Calculated properties

When Li2SnWO6 (R3) is calculated with r²SCAN, the unit-cell edge length a is 5.129 Å and the c is 13.70 Å. We ran MACE-MPA-0 (machine-learned potential) on CdSnSi2O6 (C2/c) and found that its E_f is -2.27 eV atom⁻¹. We ran PBEsol on a neutral Pt vacancy (V_Pt) (site 2 of 3) in IrPt3Al6 (P3m1) (30-atom cell) and found that its mean radial shift ⟨Δr⟩ of the defect's first neighbours (negative if inward) is 0.007 Å and its maximum atomic displacement in the host lattice is 0.128 Å. When a Co3Al4(010) slab (Cm) (5.4 Å film) is calculated with LDA, the work function Φ is 4.17 eV. In the lab, VC (NaCl type, Fm-3m) shows a band gap of 0 eV (a metal, no gap). When VC (Immm) is calculated with PBE, the calculated electronic band gap is 0.00 eV. We ran PBEsol on a substitutional Cd impurity at the Al site (Cd_Al) in YAlO3 (R-3c) (12.5% Cd) and found that its total magnetization of the cell is 0.999 μ_B and its maximum site-projected spin moment is 0.112 μ_B. We ran PET-MAD-S 1.6 (machine-learned potential) on Al3Pb (Pm-3m) and found that its atomic volume is 20.1 Å³/atom. We ran PET-OMat-S+D3(BJ) (machine-learned potential) on InSb3Se3Te3 (Pm) and found that its minimum optical phonon frequency ω_min at the Γ point (imaginary modes negative) is 46.81 cm-1. We ran PBE on a neutral Hf vacancy (V_Hf) in ordered Hf0.5Zr0.5W2 (F-43m) (24-atom cell) and found that its mean radial shift ⟨Δr⟩ of the defect's first neighbours (negative if inward) is -0.003 Å and its maximum atomic displacement in the host lattice is 0.021 Å. We ran PBE on a cubic ZrOS(001) slab (5.7 Å film) and found that its calculated E_g (direct) is 2.491 eV. When Pd (fcc, Fm-3m) is measured, the mean surface energy is 2.1 J/m². When a Pd(110) slab (11.1 Å film) is calculated with MEAM (force field), the surface energy is 1.73 J/m^2. In experiments on PdSi (Pnma), the volume is 14.51 Å³/atom (diffraction). When PdSi (P213) is calculated with MACE-MPA-0 (machine-learned potential), the atomic volume is 14.2 Å³/atom. In the lab, Si3N4 (phase not stated) shows a mean surface energy of 1.8 J/m² (clean powder surface). We ran optB88-vdW on a beta-Si3N4(0001) slab (7.3 Å film) (remark: doubtful: it includes the strain energy of another functional's geometry) and found that its surface energy is 2.99 J/m^2. We ran PBE on the (11-20) surface of CsLuS2 (R-3m) (8.1 Å film) and found that its surface energy is 0.42 J/m^2. Measurements on undoped SiO2 (P42/mnm) find an optical gap of 8.75 eV (single crystal, 290 K, optical absorption threshold). We ran PBEsol on a substitutional N impurity at the O site (N_O) in stishovite (SiO2) (under +1% of biaxial strain in the (001) plane, 12.5% N) and found that its calculated largest eigenvalue gap in the neighborhood of the Fermi level is 3.733 eV and its calculated gap between the highest occupied and lowest unoccupied levels is 0.000 eV. When a sheet of ordered InTe0.25S0.75 is calculated with PBE+D3(BJ) (remark: doubtful), the IP is 5.56 eV. We ran optB88-vdW on an ordered InP0.8Sb0.2(100) slab (I-4m2) (4.3 Å film) and found that its electron affinity χ is 3.76 eV. When a substitutional Sr impurity at the K site (Sr_K) in KLuS2 (R-3m) (14.3% Sr) is calculated with PBE, the unit-cell edge length a is 3.972 Å, the c is 21.62 Å, the mean dopant–neighbour distance over the 6 closest atoms is 3.069 Å and the relative variation of the volume per atom is -2.200 %. We ran PBEsol on a Ga3NAs2(11-20) slab (P3m1) (7.5 Å film) and found that its electron affinity χ is 4.35 eV. We ran PBE on the (001) surface of Ta3Ge4Si2 (C222) (13.3 Å film) (remark: doubtful: it includes the strain energy of another functional's geometry) and found that its surface energy is 1.67 J/m^2. When InSn (Cmme) is calculated with PBE, the atomic volume is 28.0 Å³/atom. When MnNiAlSi (F-43m) is calculated with PBE, the θ_D from elastic constants is 557.2 K. We ran r2SCAN+rVV10 on ordered InP0.5Sb0.5 (P3m1) and found that its mean density of states in a window of roughly ±0.2 eV centred on E_F is 0.028 states/eV per atom. We ran PBEsol on a neutral Al vacancy (V_Al) (site 2 of 2) in ordered In0.5Ga0.5AlO3 (R3) (40-atom cell, from the pure elements) and found that its formation enthalpy is 10.95 eV.